Q: What does HSE give for MgScAlO4 in R3m (remark: without LO-TO splitting)?
A: The ω_max(Γ) is 739 cm-1.
When MgScAlO4 (alloy, R-3m) is measured, the highest zone-centre phonon is 840 cm⁻¹ (polarised Raman scattering).

Q: What does r²SCAN give for MgTi2O4 in R3m?
A: The largest site-resolved magnetic moment is 0.63 Bohr magnetons, the magnetic polarization J is 0.00 T, the absolute spin polarisation at the Fermi level is 0.00 % and the ferromagnetic stabilization energy relative to the lowest competing magnetic order is -11 meV per magnetic atom.